Computed values

ordered Hf₀.₇₅Zr₀.₂₅O₂ (space group P1), neutral vacancy on the hafnium sublattice (V_Hf) (site 1 of 3), periodic cell with 24 atoms
functional: HSE06
computed largest gap near E_F: 2.935 eV
computed energy of the lowest unoccupied state relative to the highest occupied state: 0.400 eV
net magnetic moment of the simulation cell (spin only): 4 μ_B
maximum site-projected spin moment: 0.773 μ_B

ordered WSe₀.₂₅Te₁.₇₅ (space group Cm)
functional: LDA
computed largest gap near E_F: 0.796 eV
computed energy of the lowest unoccupied state relative to the highest occupied state: 0.796 eV

ScCu₂AlO₄ (space group P-3m1)
functional: HSE06
computed largest gap near E_F: 3.474 eV
computed energy of the lowest unoccupied state relative to the highest occupied state: 3.474 eV

tantala (Ta₂O₅) (space group Pbam)
functional: HSE06@PBE
computed largest gap near E_F: 4.828 eV
computed energy of the lowest unoccupied state relative to the highest occupied state: 4.828 eV
lab value: Ta2O5 (phase not stated): band gap = 3.9 eV

SrPbTi₂O₆ (space group Pmm2), neutral oxygen self-interstitial (Oᵢ), periodic cell with 30 atoms
functional: HSE06
remark: doubtful: the step to a band edge, which was taken from another method's bands, may not hold here
computed largest gap near E_F: 3.674 eV
computed energy of the lowest unoccupied state relative to the highest occupied state: 3.674 eV
lab value: Pb0.5Sr0.5TiO3 (alloy): optical gap = 3.55 eV (film)

SnSi₅C₆ (space group P3m1), boron-on-silicon substitution (B_Si) (site 5 of 5), site fraction 1/20
functional: PBE+D3
computed largest gap near E_F: 1.275 eV
computed energy of the lowest unoccupied state relative to the highest occupied state: 0.000 eV

molybdenum disulphide (MoS₂), nanosheet
functional: r2SCAN+D3(BJ)-ATM
computed largest gap near E_F: 1.752 eV
computed energy of the lowest unoccupied state relative to the highest occupied state: 1.752 eV

Sr3AlAs3 (space group Cmce), Ga substituting for Al, 1 in 4
functional: PBE
computed largest gap near E_F: 0.832 eV
computed energy of the lowest unoccupied state relative to the highest occupied state: 0.832 eV

Rb₂Li₂SeS (space group P2₁/m), neutral vacancy on the sulfur sublattice (V_S), periodic cell with 24 atoms
functional: PBEsol
computed largest gap near E_F: 1.723 eV
computed energy of the lowest unoccupied state relative to the highest occupied state: 0.957 eV

GaB₄P₅ (space group Cm), silicon-on-boron substitution (Si_B) (site 2 of 4), site fraction 1/12
functional: PBE
computed largest gap near E_F: 0.636 eV
computed energy of the lowest unoccupied state relative to the highest occupied state: 0.000 eV

Hf₂Pt₂S₇Se (space group P1), neutral hafnium self-interstitial (Hfᵢ), periodic cell with 24 atoms
functional: r2SCAN+rVV10
computed largest gap near E_F: 0.385 eV
computed energy of the lowest unoccupied state relative to the highest occupied state: 0.385 eV

ordered Cd₀.₈Zn₀.₂Te (space group Cm)
functional: PBEsol
computed largest gap near E_F: 0.631 eV
computed energy of the lowest unoccupied state relative to the highest occupied state: 0.631 eV
lab value: Cd0.8Zn0.2Te (alloy, F-43m): optical gap = 1.57 eV (300 K, transmission cut-on energy, optical transmission)

antiperovskite Ca₃PbO
functional: HSEsol
computed largest gap near E_F: 0.483 eV
computed energy of the lowest unoccupied state relative to the highest occupied state: 0.483 eV

Al4HfTiO10 (space group Amm2), N substituting for O (next to 2 Al and 2 Hf), 10% N
functional: B3LYP
computed largest gap near E_F: 2.145 eV
computed energy of the lowest unoccupied state relative to the highest occupied state: 0.920 eV
net magnetic moment of the simulation cell (spin only): 0.999 μ_B
maximum site-projected spin moment: 0.556 μ_B

Ga4ScAlAs6 (space group Cm), neutral H interstitial, 36-atom cell
functional: PBEsol
computed largest gap near E_F: 0.432 eV
computed energy of the lowest unoccupied state relative to the highest occupied state: 0.000 eV

Sb₂Se₂Te (space group R3m), -1% biaxial strain in the (0001) plane
functional: PBE
computed largest gap near E_F: 0.318 eV
computed energy of the lowest unoccupied state relative to the highest occupied state: 0.318 eV

Mg2SiGeO6 (space group R3)
functional: mBJ
computed largest gap near E_F: 6.776 eV
computed energy of the lowest unoccupied state relative to the highest occupied state: 6.776 eV

ordered AlSe₀.₅S₀.₅ (space group Pmn2₁)
functional: PBEsol+D3(BJ)
computed largest gap near E_F: 1.671 eV
computed energy of the lowest unoccupied state relative to the highest occupied state: 1.671 eV

Al3PAsSb (space group P3m1)
functional: HSE06
computed largest gap near E_F: 1.169 eV
computed energy of the lowest unoccupied state relative to the highest occupied state: 1.169 eV

BiSbSeTe₂, nanosheet
functional: HSE06@PBE
computed largest gap near E_F: 0.944 eV
computed energy of the lowest unoccupied state relative to the highest occupied state: 0.944 eV

YSc₄Al₂N₇ (space group Cm), neutral vacancy on the scandium sublattice (V_Sc) (site 4 of 4), periodic cell with 42 atoms
functional: PBE
computed largest gap near E_F: 0.898 eV
computed energy of the lowest unoccupied state relative to the highest occupied state: 0.000 eV

lonsdaleite (C) (space group P63/mmc), N substituting for C, 1 in 48
functional: revPBE+D3(BJ)
computed largest gap near E_F: 3.232 eV
computed energy of the lowest unoccupied state relative to the highest occupied state: 0.000 eV
lab value: undoped C (diamond, Fd-3m): band gap = 5.5 eV (bulk)

lithium borocarbide (LiBC) (space group P6₃/mmc), silver-on-lithium substitution (Ag_Li), site fraction 1/18
functional: HSE06@PBE
computed largest gap near E_F: 1.446 eV
computed energy of the lowest unoccupied state relative to the highest occupied state: 1.446 eV

MgCd₂STe₂ (space group I-4m2)
functional: r2SCAN
computed largest gap near E_F: 1.542 eV
computed energy of the lowest unoccupied state relative to the highest occupied state: 1.542 eV

ordered In₀.₅Ga₀.₅As (space group P3m1)
functional: HSE06
computed largest gap near E_F: 0.286 eV
computed energy of the lowest unoccupied state relative to the highest occupied state: 0.286 eV
lab value: In0.5Ga0.5As (alloy): band gap = 0.8 eV (polycrystal, 100 K, direct, n = 5e16 to 2.5e18 cm-3, photoconductivity)

rutile-type silicon dioxide, fluorine-on-oxygen substitution (F_O), site fraction 1/16
functional: PBE
computed largest gap near E_F: 4.136 eV
computed energy of the lowest unoccupied state relative to the highest occupied state: 0.000 eV
lab value: undoped SiO2 (P42/mnm): optical gap = 8.75 eV (single crystal, 290 K, optical absorption threshold)

ordered Ge₀.₇₅Si₀.₂₅ (space group P6₃mc), antimony-on-silicon substitution (Sb_Si), site fraction 1/8
functional: MS2
computed largest gap near E_F: 0.330 eV
computed energy of the lowest unoccupied state relative to the highest occupied state: 0.000 eV

NaSrIn₃P₄ (space group P-43m)
functional: HSE06@PBE
computed largest gap near E_F: 0.757 eV
computed energy of the lowest unoccupied state relative to the highest occupied state: 0.757 eV

B4 magnesia, neutral oxygen self-interstitial (Oᵢ), periodic cell with 36 atoms
functional: r2SCAN
computed largest gap near E_F: 4.078 eV
computed energy of the lowest unoccupied state relative to the highest occupied state: 4.078 eV
lab value: undoped MgO (rock-salt, Fm-3m): band gap = 7.8 eV (approximate)

Mg₂ZnSTe₂ (space group P3m1)
functional: PBE+D3(BJ)
computed largest gap near E_F: 0.619 eV
computed energy of the lowest unoccupied state relative to the highest occupied state: 0.619 eV

GaAlO₃ (space group R32)
functional: PBEsol
computed largest gap near E_F: 4.010 eV
computed energy of the lowest unoccupied state relative to the highest occupied state: 4.010 eV
lab value: GaAlO3 (alloy, R-3c): band gap = 6.45 eV (film, XPS energy-loss onset)

ordered SnSe₀.₅S₁.₅, nanosheet
functional: HSE06@PBE
computed largest gap near E_F: 1.940 eV
computed energy of the lowest unoccupied state relative to the highest occupied state: 1.940 eV